First-principles data

## ordered AlP0.75As0.25 in Amm2
optB88-vdW results
hole mass (harmonic mean over directions): 0.306 m_e

## Ti4Ni4GeSi3 in Pm
MACE-MPA-0 (machine-learned potential) results
volume: 13.5 Å³/atom

## Pb3SnSe4 (lead tin selenide) in Cmmm
LDA results
bulk modulus: 59 GPa

## SnPbCd2Zn4Te8 in Pm, +1.2% (010) biaxial strain
PBE results
theoretical smallest direct gap: 1.351 eV

## zinc-blende BAs, +1% biaxial (001) strain at constant perpendicular cell length
GW (G0W0@PBE) results
theoretical band gap: 1.67 eV
lab value: unstrained BAs (cubic (zinc blende), F-43m): band gap 1.82 eV (single crystal, 300 K, UV-visible absorption)

## ordered In0.5Ga0.5N in P3m1, +2.4% strain along [1-100], no Poisson relaxation
PBE results
remark: doubtful: the gap is so narrow that the bands may be crossed or inverted
theoretical band gap: 0.04 eV
lab value: In0.5Ga0.5N (alloy, wurtzite, P63mc): band gap 1.75 eV (film, 295 K, optical absorption)

## epsilon-FeSi in P2_13, under 6 GPa pressure
PBE results
lowest optical phonon at the zone centre (negative if imaginary): 213.6 cm⁻¹

## Ti2ZrMoSi4 (titanium zirconium molybdenum silicide) in Pmm2
PET-OMat-S (machine-learned potential) results
lowest optical phonon at the zone centre (negative if imaginary): 44.21 cm⁻¹

## InGa3Se3S in P3m1
rev-vdW-DF2 results
mean electron mass: 0.11 m_e

## ordered Ga0.5Al0.5P in R3m, -1.5% (11-20) biaxial strain
LDA results
volume: 19.5 Å³/atom

## VNbO4 (vanadium niobium oxide) in Cmmm, treated as non-magnetic
HSE03 results
theoretical band gap: 0.00 eV

## MgMn2O4 (magnesium manganese oxide) in I4_1/a
LDA results
remark: not the ground state
net moment: 1.14 μB/atom
lab value: MgMn2O4 (phase not stated): saturation moment per atom 0.029 μB (4.2 K, approximate)

## In4SbAs2P in P-42m, -2% (110) biaxial strain
GFN1-xTB (tight binding) results
energy relative to the unstrained cell: -14.64 meV/atom
mean in-plane stress, positive in tension: 1.832 GPa

## Mg5ZnSe6 (magnesium zinc selenide) in Cmmm
HSE06@PBE results
theoretical band gap: 1.38 eV

## ordered CaTe0.75Se0.25 in Pm-3m
PBEsol results
theoretical band gap: 1.45 eV

## TiWN2 in P-6m2, at 4 GPa
LDA+SOC results
mean Fermi velocity: 2.291 10⁵ m/s

## AgCuGa2Se4 (silver copper gallium selenide) in I-4, +2% (001) biaxial strain
RPBE+D3 results
theoretical smallest direct gap: 0.201 eV

## CdMnO3 in I4/mcm
PET-OMat-S (machine-learned potential) results
volume: 10.9 Å³/atom

## W6AlSiC4 in P-6m2, on the lattice of Ti6AlSiC4
PBE results
density of states within about 0.4 eV of the Fermi level: 0.620 states/eV per atom

## CuSe in Pmmn
r2SCAN+rVV10 results
density of states within about 0.2 eV of the Fermi level: 0.441 states/eV per atom
mean Fermi velocity: 5.288 10⁵ m/s

## ordered Al1.5Ga0.5O3 in R3
MACE-MPA-0 (machine-learned potential) results
volume: 9.0 Å³/atom

## YLuO3 (yttrium lutetium oxide) in P2_1/m
PBEsol results
lowest optical phonon at the zone centre (negative if imaginary): 91.03 cm⁻¹
mean electronic relative permittivity: 4.439
long-wavelength refractive index (mean over directions): 2.107

## Nb3InN4 (niobium indium nitride) in Pm-3m
MACE-MPA-0 (machine-learned potential) results
volume: 11.5 Å³/atom

## Sr3CrN3 (strontium chromium nitride) in P6_3/m, under 5 GPa pressure
vdW-DF-cx results
density of states within about 0.4 eV of the Fermi level: 0.293 states/eV per atom

## CuAlO2 in Pna21, +3% biaxial strain in the (010) plane, other dimensions held
PBEsol results
mean distance to the nearest neighbour: 1.837 Å
shortest distance from Al to its first shell of neighbours: 1.792 Å
longest distance from Al to its first shell of neighbours: 1.806 Å

## CoVCrC2 (cobalt vanadium chromium carbide) in Pnnm
PBE results
energy of formation: 0.09 eV/atom

## Ca2Ta2O7 (calcium tantalum oxide) in Fd-3m, -0.75% (111) biaxial strain
HSE06@PBE results
theoretical band gap: 4.31 eV

## Sc2GaN3 (scandium gallium nitride) in I4/mmm, -2.4% axial strain in the [001] direction
PET-OMat-S (machine-learned potential) results
remark: without LO-TO splitting
top optical phonon: 699 cm-1

## Li-Au compound LiAu3 in I4/mmm
PBE results
lattice constant a: 4.008 Å
lattice constant c: 8.388 Å
density: 14.74 g/cm³
mean distance to the nearest neighbour: 2.834 Å
shortest distance from Au to its first shell of neighbours: 2.834 Å
longest distance from Au to its first shell of neighbours: 2.900 Å

## SiC in P-6m2
non-SCC DFTB (tight binding) results
volume: 11.6 Å³/atom
lab value: SiC (R3m): volume 10.33 Å³/atom (diffraction)

## ordered Sn1.5Ge1.5N4 in Pm, +0.75% (001) biaxial strain
PBEsol results
volume: 14.4 Å³/atom

## CoB (cobalt boride) in Pnma, +1.6% (001) biaxial strain
LDA results
lattice constant a: 5.118 Å
lattice constant b: 3.080 Å
lattice constant c: 3.806 Å
density: 7.720 g/cm³
mean distance to the nearest neighbour: 1.944 Å
shortest distance from B to its first shell of neighbours: 1.845 Å
lab value: CoB (Pnma): a = 5.25, b = 3.042, c = 3.956 Å (powder X-ray diffraction, on the paper's own axes); unstrained CoB (Pnma): density 7.32 g/cm³ (theoretical density)